Calculated properties

rhombohedral Ag₂O₇Sb₂ [R-3m, No. 166]
functional: r2SCAN
cell volume per atom: 12 A^3/atom

Ni2RhCu3Be4 [P4/mmm]
functional: r2SCAN
cell volume per atom: 10 A^3/atom

HgAlP3O9 [P-6c2]
functional: r2SCAN
cell volume per atom: 13 A^3/atom

β-nickel(II) sulfide
functional: PBE
cell volume per atom: 14 A^3/atom
experiment: volume = 13.96 Å³/atom (diffraction)

tetragonal InPt₂Th₂ [P4/mbm, No. 127]
functional: PBE
cell volume per atom: 24 A^3/atom

trigonal Ca₂I₆Pb [P-31m, No. 162]
functional: rev-vdW-DF2
cell volume per atom: 41 A^3/atom

rhombohedral Ba₂Rh₃Sc [R-3m, No. 166]
functional: r2SCAN
cell volume per atom: 22 A^3/atom

cubic IrSbSc [F-43m, No. 216]
functional: r2SCAN
cell volume per atom: 21 A^3/atom

tetragonal Mg₂Si₂Y [P4/mmm, No. 123]
functional: LDA
cell volume per atom: 19 A^3/atom

SrZnSi [P63/mmc]
functional: r2SCAN
cell volume per atom: 24 A^3/atom

NaInTe2O8 [C2/m]
functional: r2SCAN
cell volume per atom: 14 A^3/atom

monoclinic scandium oxyiodide [C2/m, No. 12]
functional: HSE06+D3
cell volume per atom: 21 A^3/atom

CaBe2Ge2-type Ir₂LaSi₂
functional: r2SCAN
cell volume per atom: 18 A^3/atom
experiment: Ir2LaSi2 (I4/mmm): volume = 17.18 Å³/atom (diffraction)

orthorhombic BCLuOs₂ [Cmcm, No. 63]
functional: r2SCAN
cell volume per atom: 13 A^3/atom

tetragonal OS₂W [P42₁2, No. 90]
functional: r²SCAN+D4
cell volume per atom: 17 A^3/atom

δ-tantalum oxynitride
functional: r2SCAN
cell volume per atom: 13 A^3/atom
experiment: TaON (P21/c): volume = 10.76 Å³/atom (diffraction)

tetragonal HNaPd [P4/mmm, No. 123]
functional: r2SCAN
cell volume per atom: 12 A^3/atom

rhombohedral CuLiS₄Ta₂ [R-3m, No. 166]
functional: r2SCAN
cell volume per atom: 17 A^3/atom

monoclinic N₈Ti₅Zr₂ [C2/m, No. 12]
functional: r2SCAN
cell volume per atom: 11 A^3/atom

tetragonal AuPb₃S₄ [I4/mmm, No. 139]
functional: r²SCAN+rVV10
cell volume per atom: 25 A^3/atom

orthorhombic BRe₃ [Cmcm, No. 63]
functional: PBEsol
cell volume per atom: 12 A^3/atom
experiment: volume = 12.21 Å³/atom (diffraction)

cubic AuBa₂Pt [Fm-3m, No. 225]
functional: r2SCAN
cell volume per atom: 30 A^3/atom

Ca2BiF [P21/c]
functional: r²SCAN+rVV10
cell volume per atom: 26 A^3/atom

tetragonal AsLaZr [I4/mmm, No. 139]
functional: r²SCAN+rVV10
cell volume per atom: 25 A^3/atom